We ran PBEsol on α2-trititanium aluminide and found that its shear modulus (Hill average) is 59.85 GPa, its Young's modulus (Hill average) is 154.3 GPa, its elastic constant C11 is 196.4 GPa, its elastic constant C12 is 92.61 GPa, its elastic constant C13 is 69.09 GPa and its elastic constant C33 is 242.2 GPa. When Ti3Al (P63/mmc) is measured, the shear modulus is 59 GPa, the Young's modulus is 151 GPa, the C11 is 183.2 GPa (single crystal, rectangular parallelepiped resonance), the C12 is 89 GPa (single crystal, rectangular parallelepiped resonance), the C13 is 62.6 GPa (single crystal, rectangular parallelepiped resonance) and the C33 is 218.7 GPa.
We ran TM on Sc$_{2}$MoB$_{6}$ (P6/mmm, no. 191) and found that its density of states within about 0.2 eV of the Fermi level is 0.148 states/eV per atom.
When CaMg$_{3}$Rh$_{4}$N$_{4}$ (I4/mmm, no. 139) is calculated with HSEsol, the density of states within about 0.4 eV of the Fermi level is 0.358 states/eV per atom, the highest zone-centre vibration of the computed cell is 831.6 cm⁻¹ and the energy of mixing from CaRhN and MgRhN in the P4/mmm structure is 51.75 meV/atom.
When Pb$_{2}$SeTe (P4/nmm, no. 129) (+0.8% (001) biaxial strain) is calculated with PBEsol (remark: without LO-TO splitting), the top optical phonon is 123 cm-1.